First-principles data

PBEsol gives the (11-20) surface of Ga2AlAs2Sb (space group P3m1) (10.4 Å film) (remark: doubtful: it includes the strain energy of another functional's geometry) an E_surf of 0.62 J m⁻².
PBE gives the (11-20) surface of PdNiSi4 (space group R-3m) (3.9 Å film) (remark: doubtful: it includes the strain energy of another functional's geometry) an E_surf of 1.01 J m⁻².
PET-MAD-S 1.6 (machine-learned potential) predicts that the (10-10) surface of CoNi2Al3 (space group P-3m1) (3.5 Å film) has an E_surf of 2.37 J m⁻².
PBEsol predicts that Mg2Be4P3N (space group Cm) has a ρ_calc of 2.528 g cm⁻³, a mean nearest-neighbour distance of 2.055 Å, an a of 13.13 Å, a lattice constant b of 3.507 Å, a c lattice constant of 5.986 Å and a lattice parameter β (conventional cell) of 114.0 deg.
PET-OMAD-S (machine-learned potential) gives Hf4ZrC5 (space group C2/m) a G_Hill of 153.9 GPa, a VRH-averaged elastic modulus E of 375.6 GPa, an isotropic Poisson ratio (VRH) of 0.220, a polycrystalline longitudinal sound velocity of 6.069 km/s, a polycrystalline transverse sound velocity of 3.637 km/s and an elastic Debye temperature θD of 518.3 K.
PBEsol gives Sr3ZrTiRuO9 (space group P3m1) a ρ_calc of 5.721 g cm⁻³, a mean nearest-neighbour distance of 2.118 Å, an a of 5.610 Å, a c lattice constant of 6.891 Å, a mean Ti–neighbor distance (6 nearest neighbors) of 1.946 Å and a mean Zr–neighbor distance (6 nearest neighbors) of 2.052 Å.
LDA gives an isolated sheet of MoSeTe (space group P-3m1) (1 layer) (remark: doubtful) an IP of 5.74 eV.
LDA gives the point defect Ga_Si (site 2 of 3) in Ge3Si3N8 (space group Pm) (1 in 6) a theoretical largest eigenvalue gap in the neighborhood of the Fermi level of 3.254 eV and a theoretical gap between the highest occupied and lowest unoccupied levels of 0.000 eV.
PBEsol predicts that C substituting for N (site 1 of 2) in β-Ge3N4 (space group P63/m) (1 in 16) has an a of 8.152 Å, a c lattice constant of 3.091 Å, an average distance from the dopant site to its 3 nearest neighbors of 1.908 Å and a relative change in mean atomic volume of 1.217 %.
PBEsol gives Al3As2Sb (space group I-4m2) a direction-averaged hole mass mh (harmonic mean) of 0.207 m0.
PBE predicts that the neutral point defect N_i in YSc5N6 (space group C2/m) (24-atom cell) has a largest displacement magnitude among host-lattice atoms of 0.606 Å.
PBEsol gives HfZrTi2O8 (space group P1) a mixing energy relative to HfTiO4 and ZrTiO4 in the P21 structure of 0.391 meV/atom.
rev-vdW-DF2 gives an isolated sheet of WMoTe4 (space group C2/m) (1 layer) an enthalpy of formation of -0.07 eV/atom.
PBE gives the (100) surface of wurtzite-derived zinc silicon nitride (13.2 Å film) an E_surf of 1.84 J m⁻².
r²SCAN+rVV10 gives the (100) surface of GaBP2 (space group P-4m2) (15.8 Å film) an IP of 4.95 eV.
PBE gives the (110) surface of zinc-blende ZnS (space group F-43m) (7.6 Å film) an EA of 3.48 eV. Experiment gives the (110) surface of ZnS (F-43m) an electron affinity of 3.8 eV ((110) face, photoemission ionisation energy minus band gap).
PBEsol predicts that PtNi3Si4 (space group Pm) has a V/N of 12.6 Å³/atom.
RPBE predicts that the (010) surface of aluminium tantalate (AlTaO4) (space group C2/c) (10.0 Å film) has an IP of 6.79 eV.
PBEsol+D3(BJ) gives zinc metasilicate (ZnSiO3) (space group C2/m) (remark: doubtful) a direction-averaged hole mass mh (harmonic mean) of 1.161 m0.
PBE gives a neutral Si-on-Ge antisite (site 5 of 9) in Ge9Si (space group Cm) (30-atom cell, Si-rich) (remark: doubtful: it includes the strain energy of another functional's geometry) an E_f of -0.04 eV.
PBE gives the neutral point defect V_Ta in Na2ZnTaO4 (space group P-6m2) (32-atom cell) a DOS within ~0.4 eV of EF of 0.176 states/eV per atom.
PBE predicts that the (100) surface of Mg2SnSiN4 (space group I-4) (11.8 Å film) has a mean nearest-neighbour distance of 1.877 Å, a slab thickness d between the centres of the outermost atoms of 11.10 Å and a min. internuclear distance of 1.722 Å.
MS2 gives B2 AlRh (remark: doubtful) a DOS within ~0.4 eV of EF of 0.268 states/eV per atom.
LDA gives a sheet of Al5InTeSe3S2 (remark: doubtful) an IP of 5.67 eV.
r²SCAN+D3(BJ) gives Sb3GaSe3STe2 (space group Cm) a ρ_calc of 5.762 g cm⁻³, a mean nearest-neighbour distance of 2.669 Å, an a of 19.09 Å, a lattice constant b of 4.003 Å, a c lattice constant of 7.267 Å and a lattice parameter β (conventional cell) of 95.37 deg.
PBEsol predicts that the neutral point defect Ag_Al (next to 4 Ag and 8 Al) in AgAl3 (space group Cmmm) (32-atom cell) has a DOS within ~0.4 eV of EF of 0.357 states/eV per atom.
optB88-vdW gives Ti2HfCN2 (space group Imm2) a DOS within ~0.4 eV of EF of 0.345 states/eV per atom.
PBE+rVV10L gives Mn3Fe2RuAs3 (space group Amm2) a net magnetic moment μ of 1.42 μ_B/atom.
PBEsol gives an isolated sheet of Hf2SnS6 an a of 3.609 Å, a lattice constant b of 18.91 Å and a height difference Δz between the highest and lowest atoms of 3.120 Å.
PBE predicts that the neutral point defect V_Y in sodium yttrium sulfide (NaYS2) (space group R-3m) (28-atom cell) (remark: doubtful: the moment doesn't fit the electron count, so bands are partly filled on this k-mesh) has a theoretical largest eigenvalue gap in the neighborhood of the Fermi level of 2.371 eV and a theoretical gap between the highest occupied and lowest unoccupied levels of 0.000 eV. Experimentally, NaYS2 (R-3m) has an optical gap of 4.01 eV (at room temperature, from photoluminescence excitation spectra, on an Eu-doped single crystal).
revPBE predicts that an isolated sheet of germanium monotelluride (GeTe) has a direction-averaged hole mass mh (harmonic mean) of 0.134 m0.
PBEsol predicts that the (100) surface of SrNi2Ge2 (space group I4/mmm) (6.3 Å film) has an electron work function of 3.74 eV.